Computed values

Crystal, Symmetry, Case, expt., Method, Theoretical band-gap energy [eV]
manganese aluminum (MnAl), "Pm-3m, No. 221", "(110) biaxial strain, ε = +1%", -, r²SCAN+SOC, 0.0
η-AuSn4, Ccce, +2.4% uniaxial strain along [100], -, LDA, 0.0
CaTiGe2O7, C2, -, -, LAK, 3.8
strontium scandium sulfide (SrScS2), "R-3m, No. 166", constrained to the CaScS2 lattice, -, GGA-PBEsol, 0.0
Pb2TeSe, "P4/mmm, No. 123", -, "PbSe0.5Te0.5 (alloy, Fm-3m): band gap 0.3 eV (300 K, optical gap)", HSE, 0.0
hafnium palladium silicide (Hf3Pd4Si4), "Immm, No. 71", constrained to the Hf3Ni4Si4 lattice, -, r²SCAN, 0.0
tin cadmium sulfide (SnCd3S4), "Pm, No. 6", -, -, HSE, 1.6
Ag3SO4F, "P-43m, No. 215", "(001) biaxial strain, ε = -1.2%", -, DD-RSH-CAM, 4.5
Ni12AlP3, P4/mmm, -0.8% biaxial strain in the (100) plane, -, GGA-PBEsol, 0.0
MgLi2SiS4, "I-42m, No. 121", -, -, DD-r²SCANH, 5.1
LiCuAg2Cl4, Pmm2, -, -, DD-RSH-CAM, 4.3
MnNi2, P21/m, "+3% uniaxial strain along [100], other dimensions held", -, HSE12s, 0.0
C4F6, "R-3m, No. 166", at 4.5 gigapascals, -, HSE06+D3, 7.4
NaCu3Se2, R-3m, -, -, HSE, 0.8
Cu2ZnSiS3Te, P1, -, -, vdW-DF2, 0.7
tellurium dioxide (TeO2), "Ima2, No. 46", -, TeO2 (amorphous): optical gap 3.37 eV, HSE, 4.0
lead zirconium titanium oxide (Pb3ZrTi2O9), "Pm, No. 6", under uniaxial strain of +1.6% in the [001] direction, -, B3LYP, 3.7
Pb3Au2Zn2P4, P-3m1, +3.6% shear strain between [11-20] and [0001], -, HSE, 0.0
Lu5N3O3, "Pmm2, No. 25", -, -, HSE12, 3.7
Lu8Fe2InGa5 intermetallic, "I4/mmm, No. 139", -, -, HSE, 0.0
ZrTa2Fe3 intermetallic, "P4/mmm, No. 123", FM spin arrangement, -, r²SCAN, 0.0
Ca6W2N6O, "R-3, No. 148", at 3 gigapascals, -, DD-r²SCANH, 2.4
TiAu6Sn intermetallic, "C2/m, No. 12", -, -, GGA-PBEsol, 0.0
4H-zinc selenide, -, P63mc starting geometry (form 2), ZnSe (F-43m): band gap 2.7 eV (bulk), MS2, 1.7
niobium sulfide (Nb5S2), "I4/mmm, No. 139", -, -, rVV10, 0.0
In3Sb2Te, P63/mmc, -, -, GGA-PBEsol, 0.0
Zr4N3, Cmmm, on the lattice of Ti4N3, -, r²SCAN-L, 0.0
Mo3Mg intermetallic, "Pm-3n, No. 223", constrained to the Mo3Zn lattice, -, MS-B86bl, 0.0
MnPd4Ag intermetallic, "P-1, No. 2", -, -, HSE, 0.0
magnesium mercury oxide (Mg2HgO3), "P2/m, No. 10", -, -, HSE, 0.9
lead tin selenide (PbSn2Se3), "Immm, No. 71", "(001) biaxial strain, ε = +1.5%", -, optPBE-vdW, 0.0
Nb3Ni4, I4/mmm, +0.75% biaxial strain in the (110) plane, -, SOGGA, 0.0